{"formula": "NaInO2", "sg": "R-3m", "case": "+2.4% biaxial strain in the (0001) plane", "xc": "revPBE+D3", "effective mass of electrons [m₀]": 0.26}
{"formula": "L12 AuCu3", "sg": "Pm-3m", "measured": "volume = 13.08 Å³/atom (diffraction)", "xc": "CHGNet 0.3.0 (machine-learned potential)", "cell volume per atom [Å3/atom]": 13.4}
{"formula": "YBiTe3", "sg": "R3m", "xc": "MACE-MPA-0+D3(BJ) (machine-learned potential)", "cell volume per atom [Å3/atom]": 33.3}
{"formula": "TiMoRu2", "sg": "P4/mmm", "xc": "PBEsol", "cell volume per atom [Å3/atom]": 14.3}
{"formula": "ReTiS2Se2", "sg": "P3m1", "xc": "r2SCAN+rVV10", "DOS near EF (about ±0.2 eV) [states/eV per atom]": 0.558, "electron spin polarization in an energy window around EF [%]": 60.75, "maximum local spin moment [μB]": 0.710}
{"formula": "Fe2OSe", "sg": "Cmmm", "case": "-1% biaxial strain in the (001) plane", "xc": "PET-OMat-S (machine-learned potential)", "cell volume per atom [Å3/atom]": 15.4}
{"formula": "KBa2Co3O6", "sg": "Fmm2", "xc": "PBE+U", "lattice parameter a [Å]": 11.28, "b [Å]": 15.05, "unit cell dimension c [Å]": 8.917}
{"formula": "Hf3NbO8", "sg": "P-4m2", "xc": "PBE", "cell volume per atom [Å3/atom]": 11.1}
{"formula": "Sb2Te3", "case": "sheet", "xc": "revPBE", "electron affinity (EA) [eV]": 4.22}
{"formula": "zinc-blende ZnS", "sg": "F-43m", "case": "+1% biaxial strain in the (111) plane", "measured": "ZnS (sphalerite, F-43m): band gap = 3.8 eV (p-type)", "xc": "WC", "calculated smallest valence-to-conduction band gap at the same k-point [eV]": 2.101}
{"formula": "brannerite-type copper(II) metavanadate", "sg": "C2/m", "xc": "SevenNet-0 (machine-learned potential)", "remark": "not the ground state", "cell volume per atom [Å3/atom]": 12.8}
{"formula": "bismuth oxyselenide", "sg": "I4/mmm", "measured": "volume = 18.49 Å³/atom (diffraction)", "xc": "SevenNet-0 (machine-learned potential)", "cell volume per atom [Å3/atom]": 19.1}
{"formula": "GaBSb2", "sg": "R3m", "xc": "PET-MAD-S 1.6 (machine-learned potential)", "E_form [eV/atom]": 0.20}
{"formula": "Pt4SiGe3", "sg": "Pm", "xc": "PW91", "remark": "doubtful: it includes the strain energy of another functional's geometry", "E_form [eV/atom]": -0.45}
{"formula": "Mg2SeTe", "sg": "Pmn21", "xc": "SevenNet-0 (machine-learned potential)", "frequency of the lowest Γ-point optical mode (negative values denote imaginary frequencies) [cm^-1]": 44.35}
{"formula": "Pb3Ge5", "sg": "P3m1", "xc": "r2SCAN", "remark": "doubtful: it includes the strain energy of another functional's geometry", "E_form [eV/atom]": 0.24}